Calculated properties

[PBEsol] Cd4S2SeTe (R3m), -1% biaxial strain in the (0001) plane: volume = 27.5 Å³ per atom
[PET-MAD-S 1.6 (machine-learned potential)] fergusonite LuTaO4 (No. 15): ΔE relative to P-4m2 = -172.3 meV/atom
[PBE] orthorhombic Ta2O5 (No. 65): a-axis lattice constant = 3.871 Å, unit cell dimension b = 13.15 Å, unit cell dimension c = 3.891 Å, theoretical density = 7.410 g/cm3, mean distance to the closest neighbouring atom = 1.949 Å, distance from oxygen to the closest atom in its first coordination shell = 1.915 Å; vs experimental value: Ta2O5 (phase not stated): density = 8.2 g/cm³ (printed as specific gravity)
[PBEsol] w-BN, (10-10) biaxial strain, ε = +0.5%: E_strain = 0.913 meV/atom, mean in-plane normal stress in the tension-positive convention = 5.092 GPa
[PET-OMat-S (machine-learned potential)] Sb2S3, sheet, -1% biaxial strain in its plane: E_strain = 1.374 meV/atom, mean in-plane stress (σ_xx + σ_yy)/2 (negative in compression) = -0.841 N/m
[r2SCAN] orthorhombic TaWAs2 (No. 25), (100) biaxial strain, ε = -1.2%: a-axis lattice constant = 3.412 Å, unit cell dimension b = 3.348 Å, unit cell dimension c = 5.780 Å, theoretical density = 12.94 g/cm3, mean distance to the closest neighbouring atom = 2.561 Å, distance from tungsten to the closest atom in its first coordination shell = 2.554 Å
[PBE] beta-NiAs2, (001) biaxial strain, ε = +1.6%: volume = 17.0 Å³ per atom; vs experimental value: unstrained NiAs2 (Pnnm): volume = 16.29 Å³/atom (diffraction)
[PBEsol] SOD-MgO: ΔE relative to R-3m = 139.9 meV/atom
[PBEsol] rhombohedral HfWCSi (No. 160): a-axis lattice constant = 3.194 Å, unit cell dimension c = 19.01 Å, theoretical density = 11.93 g/cm3, mean distance to the closest neighbouring atom = 2.279 Å, distance from tungsten to the closest atom in its first coordination shell = 2.136 Å, maximum first-shell W–neighbour separation r_max = 2.136 Å
[PBE] NbCu5 (R-3c): density of states within about 0.4 eV of the Fermi energy = 0.587 states/eV per atom
[PBEsol] monoclinic Mn3Co2Ni7 (No. 10), (001) biaxial strain, ε = +1.6%: magnetization M = 1.16 μB/atom
[PBE] hexagonal Pd8In3Sn (No. 187): density of states within about 0.4 eV of the Fermi energy = 0.397 states/eV per atom
[CHGNet 0.3.0+D3(BJ) (machine-learned potential)] tetragonal Hf2ZrTiO8 (No. 82), (100) biaxial strain, ε = +1.2%: E_strain = 0.137 meV/atom, mean in-plane normal stress in the tension-positive convention = 1.740 GPa
[RPBE] orthorhombic VW3Ge4Si4 (No. 44): density of states within about 0.4 eV of the Fermi energy = 0.287 states/eV per atom
[PBE] tetragonal MnPtNi6 (No. 123), at 5 gigapascals: density of states within about 0.2 eV of the Fermi energy = 1.481 states/eV per atom, spin polarisation in the vicinity of the Fermi level = -42.51 %, maximum spin magnetic moment on a single atom = 3.227 μ_B
[PBE] trigonal InGa2Al3P6 (No. 157): enthalpy of formation = -0.51 eV per atom
[LDA] monoclinic ZrWMo2Se2Te6 (No. 6), at 2 gigapascals: calculated band gap = 0.00 eV
[WC] trigonal MgZn3S2Se2 (No. 156): m_e* = 0.15 m0
[PET-MAD-S 1.6 (machine-learned potential)] RbPbI3 (Cmcm) (remark: without LO-TO splitting): highest Γ-point phonon frequency = 109 cm⁻¹
[HSE06] monoclinic HfSSe (No. 11), -0.8% [001] uniaxial strain: calculated band gap = 1.20 eV
[PBE] MgCr4O8 (F-43m): theoretical density = 4.129 g/cm3, mean distance to the closest neighbouring atom = 1.949 Å, a-axis lattice constant = 8.338 Å, mean Cr-site bond distance (CN = 6) = 1.968 Å
[PBEsol] orthorhombic Pt10HgPbSi2 (No. 47), (100) biaxial strain, ε = -0.5%: volume = 15.9 Å³ per atom
[rSCAN] orthorhombic In3P2As (No. 31): calculated band gap = 0.57 eV
[PBEsol] CaPbZrHfO6 (I-4), on the lattice of SrPbZrHfO6: calculated lowest direct band-gap energy E_dir = 3.279 eV